Calculated properties

Ta2Ti5WMo4 (I4/mmm) by EAM (force field) → Voigt–Reuss–Hill shear modulus 77.22 GPa, VRH-averaged elastic modulus E 203.7 GPa, frequency of the highest optical mode at Γ in the computed cell 299.6 cm^-1, VRH Poisson's ratio 0.319, polycrystalline longitudinal sound velocity 5.482 km/s, transverse elastic wave velocity in the polycrystal 2.826 km/s
orthorhombic InS (Pnnm) by GGA-PBEsol → Voigt–Reuss–Hill shear modulus 20.93 GPa, VRH-averaged elastic modulus E 51.95 GPa, VRH Poisson's ratio 0.241, polycrystalline longitudinal sound velocity 3.406 km/s, transverse elastic wave velocity in the polycrystal 1.989 km/s, Debye temperature (elastic) 230.8 K
Mo$_2$WAl$_3$O$_{12}$ (No. 12) by CHGNet 0.3.0 (machine-learned potential) → Voigt–Reuss–Hill shear modulus 64.99 GPa, VRH-averaged elastic modulus E 171.2 GPa, frequency of the highest optical mode at Γ in the computed cell 768.4 cm^-1, VRH Poisson's ratio 0.317, polycrystalline longitudinal sound velocity 6.534 km/s, transverse elastic wave velocity in the polycrystal 3.383 km/s
TiRhCoSn (No. 216) by PET-OMat-S (machine-learned potential) (remark: not the ground state) → Voigt–Reuss–Hill shear modulus 67.37 GPa, VRH-averaged elastic modulus E 178.4 GPa, elastic stiffness constant C$_{11}$ 233.5 GPa, elastic stiffness constant C$_{12}$ 137.0 GPa, elastic stiffness constant C$_{44}$ 84.28 GPa, VRH Poisson's ratio 0.324
Hf$_4$Te$_3$SeH$_4$I$_4$ (No. 160) by rVV10 → Voigt–Reuss–Hill shear modulus 21.21 GPa, VRH-averaged elastic modulus E 53.66 GPa, elastic stiffness constant C$_{11}$ 115.4 GPa, elastic stiffness constant C$_{12}$ 34.89 GPa, elastic stiffness constant C$_{13}$ 11.00 GPa, elastic stiffness constant C$_{33}$ 44.48 GPa
SrInAlGe$_2$ (No. 156) by PET-MAD-S 1.6 (machine-learned potential) → Voigt–Reuss–Hill shear modulus 33.63 GPa, VRH-averaged elastic modulus E 82.81 GPa, elastic stiffness constant C$_{11}$ 102.2 GPa, elastic stiffness constant C$_{12}$ 25.89 GPa, elastic stiffness constant C$_{13}$ 29.94 GPa, elastic stiffness constant C$_{33}$ 86.96 GPa
La$_5$YAs$_6$ (No. 12) by PET-OMAD-S (machine-learned potential) → Voigt–Reuss–Hill shear modulus 19.59 GPa, VRH-averaged elastic modulus E 53.98 GPa, VRH Poisson's ratio 0.378, polycrystalline longitudinal sound velocity 4.063 km/s, transverse elastic wave velocity in the polycrystal 1.799 km/s, Debye temperature (elastic) 198.6 K
Ga$_4$AsP$_2$Bi (No. 111) by SG4 → Voigt–Reuss–Hill shear modulus 36.20 GPa, VRH-averaged elastic modulus E 91.82 GPa, frequency of the highest optical mode at Γ in the computed cell 320.9 cm^-1, Ga$_4$As$_3$Bi–Ga$_4$P$_3$Bi mixing energy (P-43m endmembers as reference) 2.778 meV atom⁻¹, VRH Poisson's ratio 0.268, polycrystalline longitudinal sound velocity 4.517 km/s
Mg4SeSTe2 (I-4) by PET-OMat-S (machine-learned potential) → Voigt–Reuss–Hill shear modulus 13.69 GPa, VRH-averaged elastic modulus E 36.82 GPa, frequency of the highest optical mode at Γ in the computed cell 302.5 cm^-1, Mg$_2$SeTe–Mg$_2$STe mixing energy (I-42d endmembers as reference) 1.171 meV atom⁻¹, VRH Poisson's ratio 0.345, polycrystalline longitudinal sound velocity 4.202 km/s
Co5Cu (P-6m2) by MEAM (force field) → Voigt–Reuss–Hill shear modulus 79.78 GPa, VRH-averaged elastic modulus E 210.5 GPa, elastic stiffness constant C$_{11}$ 317.2 GPa, elastic stiffness constant C$_{12}$ 141.6 GPa, elastic stiffness constant C$_{13}$ 130.8 GPa, elastic stiffness constant C$_{33}$ 308.9 GPa
TaW$_6$ (No. 139) by PET-OMAD-S (machine-learned potential) → Voigt–Reuss–Hill shear modulus 109.7 GPa, VRH-averaged elastic modulus E 290.4 GPa, elastic stiffness constant C$_{11}$ 415.2 GPa, elastic stiffness constant C$_{12}$ 208.7 GPa, elastic stiffness constant C$_{13}$ 204.5 GPa, elastic stiffness constant C$_{33}$ 409.1 GPa
AuAg$_6$In$_2$ (No. 12) by PET-OMat-S (machine-learned potential) → Voigt–Reuss–Hill shear modulus 19.02 GPa, VRH-averaged elastic modulus E 53.14 GPa, VRH Poisson's ratio 0.397, polycrystalline longitudinal sound velocity 3.253 km/s, transverse elastic wave velocity in the polycrystal 1.346 km/s, Debye temperature (elastic) 170.3 K
Hf$_2$Ni$_2$AlAs (No. 122) by HSE → Voigt–Reuss–Hill shear modulus 86.39 GPa, VRH-averaged elastic modulus E 216.4 GPa, elastic stiffness constant C$_{11}$ 262.6 GPa, elastic stiffness constant C$_{12}$ 88.48 GPa, elastic stiffness constant C$_{13}$ 89.62 GPa, elastic stiffness constant C$_{33}$ 251.4 GPa
Ti$_2$TaSi$_6$ (No. 21) by PET-OMAD-S (machine-learned potential) → Voigt–Reuss–Hill shear modulus 106.2 GPa, VRH-averaged elastic modulus E 258.2 GPa, frequency of the highest optical mode at Γ in the computed cell 388.8 cm^-1, VRH Poisson's ratio 0.215, polycrystalline longitudinal sound velocity 7.059 km/s, transverse elastic wave velocity in the polycrystal 4.251 km/s
Rb$_2$PdH$_4$ (No. 139) by SevenNet-l3i5 (machine-learned potential) → Voigt–Reuss–Hill shear modulus 5.45 GPa, VRH-averaged elastic modulus E 14.45 GPa, elastic stiffness constant C$_{11}$ 18.95 GPa, elastic stiffness constant C$_{12}$ 10.41 GPa, elastic stiffness constant C$_{13}$ 9.72 GPa, elastic stiffness constant C$_{33}$ 27.88 GPa
clausthalite (PbSe) by MACE-MPA-0 (machine-learned potential) → Voigt–Reuss–Hill shear modulus 22.02 GPa, VRH-averaged elastic modulus E 56.55 GPa, elastic stiffness constant C$_{11}$ 97.29 GPa, elastic stiffness constant C$_{12}$ 16.83 GPa, elastic stiffness constant C$_{44}$ 14.36 GPa, VRH Poisson's ratio 0.284; vs experiment: shear modulus = 26.2 GPa (isotropic average of measured elastic constants), Young's modulus = 65.2 GPa (rock salt, ultrasonic sound velocity), C11 = 124 GPa (300 K), C12 = 19 GPa (cubic), C44 = 15.9 GPa (rock salt, 298 K), Poisson's ratio = 0.29 (300 K, ultrasonic pulse-echo)
Ti$_4$Co$_3$Pd (No. 166) by MACE-MPA-0 (machine-learned potential) → Voigt–Reuss–Hill shear modulus 17.87 GPa, VRH-averaged elastic modulus E 51.61 GPa, elastic stiffness constant C$_{11}$ 197.5 GPa, elastic stiffness constant C$_{12}$ 137.8 GPa, elastic stiffness constant C$_{13}$ 123.1 GPa, elastic stiffness constant C$_{33}$ 220.3 GPa
Sr$_4$CaCdP$_2$Bi$_2$ (No. 123) by SevenNet-l3i5 (machine-learned potential) → Voigt–Reuss–Hill shear modulus 20.69 GPa, VRH-averaged elastic modulus E 53.55 GPa, elastic stiffness constant C$_{11}$ 84.67 GPa, elastic stiffness constant C$_{12}$ 21.32 GPa, elastic stiffness constant C$_{13}$ 22.30 GPa, elastic stiffness constant C$_{33}$ 88.72 GPa
Mo$_2$As$_2$P (No. 44) by PET-MAD-S 1.6 (machine-learned potential) → Voigt–Reuss–Hill shear modulus 101.5 GPa, VRH-averaged elastic modulus E 243.8 GPa, frequency of the highest optical mode at Γ in the computed cell 448.3 cm^-1, Mo$_2$P$_3$–Mo$_2$As$_3$ mixing energy (P-6m2 endmembers as reference) 34.34 meV atom⁻¹, VRH Poisson's ratio 0.201, polycrystalline longitudinal sound velocity 6.094 km/s
Au$_2$Ga$_2$Sn (No. 194) by PET-MAD-S 1.6 (machine-learned potential) → Voigt–Reuss–Hill shear modulus 22.23 GPa, VRH-averaged elastic modulus E 61.15 GPa, elastic stiffness constant C$_{11}$ 105.1 GPa, elastic stiffness constant C$_{12}$ 69.86 GPa, elastic stiffness constant C$_{13}$ 63.08 GPa, elastic stiffness constant C$_{33}$ 137.4 GPa
SrZnGa$_2$Sn (No. 44) by PET-OMat-S (machine-learned potential) → Voigt–Reuss–Hill shear modulus 15.50 GPa, VRH-averaged elastic modulus E 41.51 GPa, VRH Poisson's ratio 0.339, polycrystalline longitudinal sound velocity 3.316 km/s, transverse elastic wave velocity in the polycrystal 1.636 km/s, Debye temperature (elastic) 190.7 K
ZnN$_6$ (No. 5) by PET-OMat-S (machine-learned potential) → Voigt–Reuss–Hill shear modulus 8.19 GPa, VRH-averaged elastic modulus E 20.98 GPa, VRH Poisson's ratio 0.281
La$_2$YScO$_6$ (No. 146) by HSE → Voigt–Reuss–Hill shear modulus 51.54 GPa, VRH-averaged elastic modulus E 137.0 GPa, LaYO$_3$–LaScO$_3$ mixing energy (R-3 endmembers as reference) 6.431 meV atom⁻¹, VRH Poisson's ratio 0.329, polycrystalline longitudinal sound velocity 6.019 km/s, transverse elastic wave velocity in the polycrystal 3.039 km/s
CmCl3 (P63/m) by GGA-PBEsol → Voigt–Reuss–Hill shear modulus 21.47 GPa, VRH-averaged elastic modulus E 54.54 GPa, elastic stiffness constant C$_{11}$ 55.69 GPa, elastic stiffness constant C$_{12}$ 19.04 GPa, elastic stiffness constant C$_{13}$ 37.29 GPa, elastic stiffness constant C$_{33}$ 77.17 GPa